A neutral Mg vacancy in MgZnO2 [I-42d] (under +0.75% of biaxial strain in the (001) plane, 32-atom cell) was studied in DFT (LDA), where its calculated largest eigenvalue gap in the neighborhood of the Fermi level equals 1.764 eV and its calculated highest occupied to lowest unoccupied eigenvalue gap equals 0.000 eV. Experimentally, Mg0.5Zn0.5O (alloy) has a band gap of 4.5 eV (film, metastable solid solution).
Within HSE06+D3(BJ), Sb2AsS2 [C2/m, monoclinic] is found to have a calculated largest eigenvalue gap in the neighborhood of the Fermi level of 0.333 eV and a calculated highest occupied to lowest unoccupied eigenvalue gap of 0.333 eV.
Within r²SCAN+rVV10, Y7RuO12 [P-1] (far pair) is found to have a calculated largest eigenvalue gap in the neighborhood of the Fermi level of 0.697 eV and a calculated highest occupied to lowest unoccupied eigenvalue gap of 0.697 eV.
A H_i^{×} center in ordered Hf0.5Zr0.5GeO4 [Pm, monoclinic] (24-atom host supercell) was studied in HLE17, where its calculated largest eigenvalue gap in the neighborhood of the Fermi level equals 2.462 eV and its calculated highest occupied to lowest unoccupied eigenvalue gap equals 0.000 eV.
A Ca_In^{×} center in calcium osmium indium oxide (Ca2OsInO6) [P21/c, monoclinic] (40-atom host supercell) was studied in DFT-HSE06 (remark: not the ground state), where its calculated largest eigenvalue gap in the neighborhood of the Fermi level equals 0.736 eV, its calculated highest occupied to lowest unoccupied eigenvalue gap equals 0.239 eV, its net spin magnetization integrated over the cell equals 11 μB and its maximum site-projected spin moment equals 1.621 μB.
Within LC-ωPBE, RbCrSnSe4 [Pm] is found to have a calculated largest eigenvalue gap in the neighborhood of the Fermi level of 5.810 eV, a calculated highest occupied to lowest unoccupied eigenvalue gap of 5.810 eV and a maximum site-projected spin moment of 3.112 μB.
Within DFT-r2SCAN, Re substituting for In (site 1 of 2) in bixbyite In2O3 [Ia-3] (1 in 16) (remark: doubtful: the moment doesn't fit the electron count, so bands are partly filled on this k-mesh) is found to have a calculated largest eigenvalue gap in the neighborhood of the Fermi level of 1.323 eV and a calculated highest occupied to lowest unoccupied eigenvalue gap of 0.000 eV. As measured, undoped In2O3 (Ia-3) has a band gap of 2.8 eV (indirect).
A neutral Zr vacancy in ZrPtS3Te [P3m1] (24-atom cell) was studied in N12, where its calculated largest eigenvalue gap in the neighborhood of the Fermi level equals 0.539 eV and its calculated highest occupied to lowest unoccupied eigenvalue gap equals 0.000 eV.
Within DFT-PBEsol, a Ga_Mg center (site 1 of 2) in beta-MgMoO4 (site fraction 1/8) is found to have a calculated largest eigenvalue gap in the neighborhood of the Fermi level of 3.451 eV and a calculated highest occupied to lowest unoccupied eigenvalue gap of 0.000 eV. In the lab, MgMoO4 (C2/m) shows an optical gap of 4.97 eV (the energy at which the edge's Urbach tails converge, from 100 to 500 K, by optical absorption, on a single crystal).
Within DFT-HSE06, a S_O center in strontium lutetium oxide (SrLu2O4) [I41/amd, tetragonal] (site fraction 1/16) is found to have a calculated largest eigenvalue gap in the neighborhood of the Fermi level of 4.447 eV and a calculated highest occupied to lowest unoccupied eigenvalue gap of 4.447 eV.
A Va_K^{×} center in KC2N2I [C2/m, monoclinic] (24-atom host supercell) was studied in DFT-HSE06, where its calculated largest eigenvalue gap in the neighborhood of the Fermi level equals 5.674 eV, its calculated highest occupied to lowest unoccupied eigenvalue gap equals 0.000 eV, its net spin magnetization integrated over the cell equals 1 μB and its maximum site-projected spin moment equals 0.133 μB.
Within DFT-HSE06, Mo substituting for Mg in MgLa2GeO6 [R-3] (1 in 4) is found to have a calculated largest eigenvalue gap in the neighborhood of the Fermi level of 2.849 eV, a calculated highest occupied to lowest unoccupied eigenvalue gap of 1.963 eV, a net spin magnetization integrated over the cell of 2 μB and a maximum site-projected spin moment of 1.269 μB.
Within DD-PBE0, a Sb_S center (6-fold site) in magnesium zirconium sulfide (Mg6ZrS8) [I4/mmm, tetragonal] (site fraction 1/16) is found to have a calculated largest eigenvalue gap in the neighborhood of the Fermi level of 1.256 eV, a calculated highest occupied to lowest unoccupied eigenvalue gap of 0.000 eV and a maximum site-projected spin moment of 0.433 μB.
Within DFT-HSE06, a Va_Sr^{×} center in SrGeN2 [I-42d, tetragonal] (32-atom host supercell) is found to have a calculated largest eigenvalue gap in the neighborhood of the Fermi level of 3.382 eV, a calculated highest occupied to lowest unoccupied eigenvalue gap of 0.000 eV, a net spin magnetization integrated over the cell of 1.999 μB and a maximum site-projected spin moment of 0.130 μB.
Within DD-r²SCANH, a Li_W^{×} center in francium lithium tungsten oxide (FrLiWO4) [I-4, tetragonal] (28-atom host supercell) (remark: doubtful: the cell's symmetry or starting geometry may have kept it from a lower structure) is found to have a calculated largest eigenvalue gap in the neighborhood of the Fermi level of 2.520 eV, a calculated highest occupied to lowest unoccupied eigenvalue gap of 2.148 eV, a net spin magnetization integrated over the cell of 5 μB and a maximum site-projected spin moment of 1.033 μB.
A Gd_Mo center in tetragonal BaMoO4 (site fraction 1/4) was studied in DFT-HSE06 (remark: doubtful), where its calculated largest eigenvalue gap in the neighborhood of the Fermi level equals 2.227 eV. Measurements on undoped BaMoO4 (scheelite, I41/a) find an optical gap of 4.47 eV (powder, ball-milled 30 min at 850 rpm, crystallite size 27 nm, UV-Vis absorption).